DFT results

* InGaAl2O6 (indium gallium aluminum oxide) (R3, rhombohedral): PBE calculated bandgap energy 3.15 eV
* Zr4CN3 (Pm-3m, cubic), neutral vacancy on the N sublattice, 32 atoms/cell: PBEsol mean outward NN displacement Δr around the defect 0.086 Å, maximum host-atom displacement Δr_max 0.087 Å
* defect chalcopyrite zinc aluminum selenide: PBEsol E_form -0.80 eV per atom
* intermetallic RuIr(11-20) (P-6m2, hexagonal), 6.8 Å slab: PBEsol mean NN distance 2.578 Å, distance between the top and bottom atomic planes of the slab 5.157 Å, shortest interatomic distance 2.574 Å
* monoclinic ZrO2 (P21/c), (010) surface, 7.9 Å film: LDA EA 1.87 eV; vs experiment: ZrO2 (phase not stated): electron affinity = 2.5 eV
* Hf2Zr2CN3 (R-3m, rhombohedral), Sn substitutional on Zr, 1-in-8 replacement: r²SCAN a-axis lattice constant 3.258 Å, unit-cell parameter c 31.96 Å, average distance from the dopant site to its 6 nearest neighbors 2.411 Å, relative change in volume per atom 1.824 %
* In2Ga2AlP5 (R3m), (11-20) surface, 7.9 Å film: r²SCAN (remark: doubtful: it includes the strain energy of another functional's geometry) surface energy 0.77 J/m2
* intermetallic PdNiAlBi(100) (Pmn21, orthorhombic), 4.2 Å slab: PBE mean NN distance 2.465 Å, distance between the top and bottom atomic planes of the slab 2.370 Å, shortest interatomic distance 2.354 Å
* vacancy-ordered double perovskite caesium hexachloroplumbate(IV), (110) facet, 11.5 Å slab: PBE IP 7.25 eV
* In2AlAs2Sb(010) (Imm2, orthorhombic), 8.6 Å slab: HSE06 EA 3.74 eV
* Ge2SiN4 (P21/m, monoclinic): PBE shortest interatomic distance 1.738 Å
* wurtzite CdSe (P63mc), neutral Cd vacancy, 36-atom cell: r²SCAN mean outward NN displacement Δr around the defect -0.142 Å, maximum host-atom displacement Δr_max 0.211 Å
* SnCuO2 (tin copper oxide) (P4mm, tetragonal): PBE+D3(BJ) cell volume per atom 15.1 Å^3/atom
* NiO (nickelous oxide) (R-3m, rhombohedral), neutral vacancy on the O sublattice, 28 atoms/cell: r²SCAN total magnetization of the cell 0.000 μ_B, largest local magnetic moment (spin contribution) 1.547 μ_B
* ThOSe (thorium oxide selenide) (P4/nmm, tetragonal): PBEsol cell volume per atom 18.6 Å^3/atom; vs experiment: volume = 18.88 Å³/atom (100 K, diffraction)
* TaNbC2 (P-6m2): MACE-MPA-0 (machine-learned potential) E_form -0.44 eV per atom
* GaInAsSb(11-20) (R3m, rhombohedral), 6.5 Å slab: PBEsol mean NN distance 2.542 Å, distance between the top and bottom atomic planes of the slab 4.863 Å, shortest interatomic distance 2.419 Å
* alpha-gallium sesquioxide(0001) (R-3c, rhombohedral), 9.0 Å slab: PBEsol surface energy 1.11 J/m2
* dhcp aluminium(0001) (P63/mmc, hexagonal), 11.8 Å slab: PBEsol+D3(BJ) surface energy 1.41 J/m2; vs experiment: Al (phase not stated): mean surface energy = 1.08 J/m² (at melting point)
* Ga3AsSb2(11-20) (P3m1, trigonal), 8.5 Å slab: PBEsol calculated bandgap energy 0.68 eV
* Hg2Zn3S4Se (Imm2), (010) surface, 5.9 Å film: SCAN IP 5.54 eV
* NiSi (Pmmn): vdW-DF2 mean density of states in a window of roughly ±0.2 eV centred on E_F 0.270 states/eV per atom, ⟨v_F⟩ 5.866 10⁵ m/s
* Ta2WMo2 (C2/m): PET-OMAD-S (machine-learned potential) (remark: without LO-TO splitting) top zone-centre optical mode 229 cm-1
* Sn2Ge5Si (P3m1, trigonal), P substitutional on Ge (site 1 of 5), 20% P substitution: SCAN mean density of states in a window of roughly ±0.4 eV centred on E_F 0.343 states/eV per atom